When Fe2Mn5CoAl4 in I4mm is calculated with r2SCAN, the V/N is 13.2 A^3/atom.
When In5GaP4Sb2 in C222 is calculated with B1WC, the calculated VBM–CBM gap is 0.60 eV.
We ran r2SCAN on ScWN3 (scandium tungsten nitride) in No. 26 and found that its hole eff. mass (directional harmonic avg.) is 0.962 m_0.
We ran HSE06 on Hg4C4PN7 in No. 1 (remark: doubtful: it includes the strain energy of another functional's geometry) and found that its formation enthalpy is 0.46 eV atom⁻¹.
When In4NSbAs2 in No. 6 is calculated with PET-OMAD-S (machine-learned potential), the highest Γ-point phonon frequency of the simulation cell is 460.5 cm-1 and the ΔH_mix relative to In4NAs3 (Pmm2) and In4NSb3 (Pmm2) is 13.40 meV per atom.
We ran PBEsol on GaAlAsSb in Pmc21 and found that its bulk modulus B0 is 60 GPa.
When the Pt-Ni compound Pt7Ni2 in No. 162 (biaxially strained by +1.6% in the (11-20) plane) is calculated with PBEsol, the V/N is 14.4 A^3/atom.
We ran LAK on InGaPSb in P3m1 (-3% biaxial strain in the (0001) plane) and found that its electronic DOS in a window of about ±0.2 eV centered on the Fermi energy is 0.144 states/eV per atom.
We ran MS-PBEl on KTiF2BrCl in No. 139 (remark: doubtful: it includes the strain energy of another functional's geometry) and found that its formation enthalpy is -2.40 eV atom⁻¹.
We ran DD-r2SCANH on cotunnite-type PbBr2 in Pnma (at 4 GPa) and found that its calculated lowest direct band-gap energy E_dir is 4.540 eV. Measurements on PbBr2 (Pnma) at ambient pressure find an optical gap of 3.97 eV (8 K, polarized reflectance).
We ran PET-MAD-S 1.6 (machine-learned potential) on Na2CuSnCl6 (sodium copper tin chloride) in No. 146 and found that its formation enthalpy is -1.37 eV atom⁻¹.
When Ge3Si in No. 160 is calculated with SCAN+rVV10, the V/N is 21.7 A^3/atom.